orthorhombic PtPdMo (No. 65) / PET-OMat-S (machine-learned potential) / average volume per atom 15.3 A^3/atom
cubic SnFeCaSrO<sub>6</sub> (No. 216) / DFT (PBEsol) / calculated energy band gap 0.00 eV
monoclinic In<sub>2</sub>ScSiSe<sub>2</sub> (No. 15), under 1 GPa / r2SCAN meta-GGA / density of states within about 0.4 eV of the Fermi energy 0.233 states/eV per atom
orthorhombic AlIn<sub>3</sub>N<sub>2</sub>As<sub>2</sub> (No. 25) / HSEsol / density of states within about 0.2 eV of the Fermi energy 0.099 states/eV per atom
orthorhombic Mg<sub>14</sub>Si<sub>5</sub>O<sub>24</sub> (No. 55), biaxial ε<sub>∥</sub> = -1%, (001) plane / HSE06 hybrid DFT / maximum first-shell bond length around magnesium 2.185 angstrom / (001) out-of-plane strain 0.574 %
monoclinic manganous bromide (No. 12) / rVV10 / net magnetic moment μ 0.00 Bohr magnetons per atom
Li2Sc2SiS6 (Cc) / DFT (PBEsol) / G<sub>Hill</sub> 12.33 GPa / VRH-averaged elastic modulus E 32.70 GPa / isotropic Poisson ratio (VRH) 0.326 / isotropic aggregate V<sub>P</sub> 4.526 km/s / shear sound speed (polycrystalline) 2.301 km/s
Ag2AuCu5 (Amm2) / r2SCAN meta-GGA / formation energy per atom 0.05 eV/atom
orthorhombic SnGe<sub>2</sub>Si<sub>2</sub> (No. 44) / r2SCAN meta-GGA / calculated E<sub>g</sub>^dir 0.214 eV
triclinic TiZrSi<sub>4</sub> (No. 2), sheared by +4.5% between the [100] and [010] axes / r2SCAN meta-GGA / calculated energy band gap 0.00 eV
cubic PbRhTiLi (No. 216) / DD-RSH-CAM / calculated energy band gap 1.26 eV
orthorhombic SnZn<sub>4</sub>Te<sub>5</sub> (No. 44) / EV93 / calculated energy band gap 1.25 eV
tetragonal Cu<sub>2</sub>Nb (No. 139), keeping the MoCu<sub>2</sub> lattice / HSE06 hybrid DFT / Debye temperature from elastic wave velocities 316.1 K
K2PtBr6 (P4/mnc), +0.75% biaxial strain in the (001) plane / HSE06@PBE / calculated E<sub>g</sub>^dir 2.378 eV
monoclinic PbSrBa<sub>2</sub>Te<sub>4</sub> (No. 10) / DFT (PBEsol) (remark: doubtful) / CBM effective mass 0.39 m₀
antiperovskite SnCa<sub>3</sub>O / mBEEF / average volume per atom 23.0 A^3/atom [experimental value: volume 22.59 Å³/atom (diffraction)]
tetragonal AlAuNb<sub>2</sub> (No. 139) / DFT-LDA / density of states within about 0.2 eV of the Fermi energy 0.730 states/eV per atom / mean magnitude of the group velocity on the Fermi surface 4.075 10⁵ m/s
orthorhombic AgPtIr<sub>2</sub>W<sub>4</sub> (No. 25) / r2SCAN meta-GGA / maximum first-shell bond length around iridium 2.857 angstrom
cubic ytterbium dodecaboride (No. 225) / DFT (PBEsol) / ρ<sub>calc</sub> 4.899 g/cm3 / average nearest-neighbor distance 1.788 angstrom / lattice parameter a 7.432 angstrom / ⟨d⟩ from the Yb site to its 24 NNs 2.763 angstrom [experimental value: density 4.824 g/cm³ (UB12 type), a = 7.46 Å (100 K, diffraction)]
TaIrNi2 (P4/mmm), on the lattice of TaCoNi2 / r2SCAN+rVV10 / net magnetic moment μ 0.00 Bohr magnetons per atom
orthorhombic Hg<sub>4</sub>Cd<sub>4</sub>Se<sub>7</sub>Te (No. 25) / DFT (PBEsol) / ρ<sub>calc</sub> 6.842 g/cm3 / average nearest-neighbor distance 2.656 angstrom / lattice parameter a 4.367 angstrom / unit-cell edge length b 8.736 angstrom / lattice constant c 12.29 angstrom / ⟨d⟩ from the Hg site to its 4 NNs 2.681 angstrom
C2N2 (Pbca), -2% biaxial strain in the (001) plane / rev-vdW-DF2 / strain energy per atom 0.984 meV per atom / average of the two in-plane principal stresses (tension taken as positive) -0.258 GPa
Lu2Pt2In (P4/mbm) / HSE06 hybrid DFT / bulk elastic modulus 110 GPa
Ti2CoMg (F-43m) / PBEsol+DMFT / largest lasting magnetic moment of any d shell in the paramagnetic regime 0.878 μB / largest unscreened (instantaneous) d-shell local moment 1.869 μB / effective mass enhancement 1.621
hexagonal Ga<sub>2</sub>Mo<sub>2</sub>C (No. 194) / DFT (PBEsol) / density of states within about 0.2 eV of the Fermi energy 0.397 states/eV per atom
trigonal Zn<sub>5</sub>SnSe<sub>2</sub>Te<sub>4</sub> (No. 156) / SCAN (remark: doubtful: the gap is so narrow that the bands may be crossed or inverted) / calculated E<sub>g</sub>^dir 0.660 eV
orthorhombic Pd<sub>2</sub>Cr (No. 63) / r2SCAN meta-GGA (remark: not the ground state) / net magnetic moment μ 1.27 Bohr magnetons per atom
α-WLa<sub>2</sub>O<sub>6</sub>, biaxial ε<sub>∥</sub> = -1.5%, (001) plane / HISS / calculated E<sub>g</sub>^dir 5.097 eV / direction-averaged hole mass m<sub>h</sub> (harmonic mean) 2.351 m₀
rhombohedral lutetium sesquiselenide (No. 166), keeping the Lu<sub>2</sub>S<sub>3</sub> lattice / rev-vdW-DF2 / direction-averaged hole mass m<sub>h</sub> (harmonic mean) 0.397 m₀ / median ħω of optical transitions 4.268 eV
triclinic C<sub>14</sub>H<sub>8</sub>Fe<sub>2</sub>N<sub>6</sub>O<sub>4</sub>S<sub>4</sub> (No. 2), under 2 GPa / HSE06+D3 / direction-averaged hole mass m<sub>h</sub> (harmonic mean) 2.309 m₀ / largest single-site spin moment (m<sub>max</sub>) 3.220 μB
monoclinic AgScCa<sub>2</sub>S<sub>4</sub> (No. 10), under uniaxial strain of +2.4% in the [100] direction / HSE06 hybrid DFT / average volume per atom 21.4 A^3/atom
Mn5Hg (Cmmm) / MACE-MPA-0 (machine-learned potential) / bulk elastic modulus 109 GPa